kalininite (zinc thiochromite) by PBE+U → isotropic shear modulus 41.0 GPa, isotropic Young's modulus 106 GPa, isotropic Poisson's ratio 0.289, elastic constant C11 127 GPa, elastic constant C12 61.6 GPa, elastic constant C13 61.6 GPa
zinc-blende InAs (F-43m) by SCAN → isotropic shear modulus 28.5 GPa, isotropic Young's modulus 73.3 GPa, isotropic Poisson's ratio 0.287, elastic constant C11 82.1 GPa, elastic constant C12 45.2 GPa, elastic constant C13 45.2 GPa [measured: shear modulus 31.4 GPa (zincblende, isotropic polycrystal average), Young's modulus 76 GPa (polycrystal), Poisson's ratio 0.28 (polycrystal), C11 83.4 GPa (zincblende), C12 45.3 GPa (cubic, 298 K)]
α-strontium phosphate (R-3m) by r²SCAN0 → isotropic shear modulus 52.0 GPa, isotropic Young's modulus 133 GPa, isotropic Poisson's ratio 0.279, elastic constant C11 166 GPa, elastic constant C12 68.2 GPa, elastic constant C13 57.2 GPa
chromium arsenide (CrAs) (Pnma) by optB86b-vdW → isotropic shear modulus 74.0 GPa, isotropic Young's modulus 176 GPa, isotropic Poisson's ratio 0.191, elastic constant C11 184 GPa, elastic constant C12 68.5 GPa, elastic constant C13 63.4 GPa
rock salt tantalum carbide (Fm-3m) by HSE06+D3 → isotropic shear modulus 266 GPa, isotropic Young's modulus 645 GPa, isotropic Poisson's ratio 0.213, elastic constant C11 878 GPa, elastic constant C12 124 GPa, elastic constant C13 124 GPa [measured: shear modulus 220 GPa (B1, 300 K), Young's modulus 537 GPa (room-temperature experiment of Brown et al. 1966), Poisson's ratio 0.24 (298 K), C11 595 GPa (B1, single crystal, ultrasonics), C12 150 GPa (B1, single crystal, neutron data)]
AuIn2 (Fm-3m) by BLYP → isotropic shear modulus 11.7 GPa, isotropic Young's modulus 31.3 GPa, isotropic Poisson's ratio 0.340, elastic constant C11 48.3 GPa, elastic constant C12 24.8 GPa, elastic constant C13 24.8 GPa
orthorhombic osmium diboride (Pmmn) by r²SCAN+D3 → isotropic shear modulus 186 GPa, isotropic Young's modulus 470 GPa, isotropic Poisson's ratio 0.264, elastic constant C11 582 GPa, elastic constant C12 184 GPa, elastic constant C13 130 GPa [measured: Young's modulus 410 GPa]
rock-salt NaCl (Fm-3m) by revTPSS → isotropic shear modulus 15.2 GPa, isotropic Young's modulus 37.6 GPa, isotropic Poisson's ratio 0.239, elastic constant C11 51.5 GPa, elastic constant C12 10.2 GPa, elastic constant C13 10.2 GPa [measured: shear modulus 14.5 GPa (rock salt, 300 K, Hill average of measured single-crystal elastic constants, Brillouin scattering), Young's modulus 40 GPa (polycrystal, hot forged), Poisson's ratio 0.255 (NaCl structure, polycrystal, 298 K, Voigt-Reuss-Hill average of single-crystal constants, from single-crystal elastic constants), C11 48.7 GPa (single crystal, 298 K, adiabatic), C12 12.4 GPa (cubic, single crystal)]
cesium thiocyanate (CsSCN) (Pnma) by HSE06+D3 → isotropic shear modulus 4.88 GPa, isotropic Young's modulus 13.2 GPa, isotropic Poisson's ratio 0.353, elastic constant C11 21.1 GPa, elastic constant C12 7.4 GPa, elastic constant C13 16.7 GPa
calcite-type zinc carbonate by AM05 → isotropic shear modulus 52.4 GPa, isotropic Young's modulus 138 GPa, isotropic Poisson's ratio 0.314, elastic constant C11 245 GPa, elastic constant C12 112 GPa, elastic constant C13 74.2 GPa
Re2P (Pnma) by optB86b-vdW → isotropic shear modulus 188 GPa, isotropic Young's modulus 469 GPa, isotropic Poisson's ratio 0.246, elastic constant C11 644 GPa, elastic constant C12 208 GPa, elastic constant C13 196 GPa
hcp magnesium by r²SCAN+rVV10 → isotropic shear modulus 22.6 GPa, isotropic Young's modulus 57.0 GPa, isotropic Poisson's ratio 0.264, elastic constant C11 69.9 GPa, elastic constant C12 30.1 GPa, elastic constant C13 21.4 GPa [measured: shear modulus 17.3 GPa (hcp, polycrystal), Young's modulus 44.3 GPa (hcp, polycrystal), Poisson's ratio 0.3 (acoustic wave velocities), C11 60 GPa (hcp, single crystal), C12 25.91 GPa (hcp, 80 K), C13 21.4 GPa (single crystal)]
hexagonal La2O3 (P-3m1) by RPBE → isotropic shear modulus 29.9 GPa, isotropic Young's modulus 82.0 GPa, isotropic Poisson's ratio 0.370, elastic constant C11 182 GPa, elastic constant C12 108 GPa, elastic constant C13 70.6 GPa
rock salt ytterbium monoselenide by RPBE → isotropic shear modulus 34.6 GPa, isotropic Young's modulus 81.8 GPa, isotropic Poisson's ratio 0.182, elastic constant C11 109 GPa, elastic constant C12 9.9 GPa, elastic constant C13 9.9 GPa
ytterbium telluride (YbTe) (Fm-3m) by rVV10 → isotropic shear modulus 28.0 GPa, isotropic Young's modulus 68.4 GPa, isotropic Poisson's ratio 0.222, elastic constant C11 106 GPa, elastic constant C12 8.5 GPa, elastic constant C13 8.5 GPa
β-potassium sulfate by revTPSS → isotropic shear modulus 13.5 GPa, isotropic Young's modulus 34.5 GPa, isotropic Poisson's ratio 0.278, elastic constant C11 45.9 GPa, elastic constant C12 17.8 GPa, elastic constant C13 16.4 GPa [measured: shear modulus 17.4 GPa, Young's modulus 44.1 GPa, Poisson's ratio 0.27]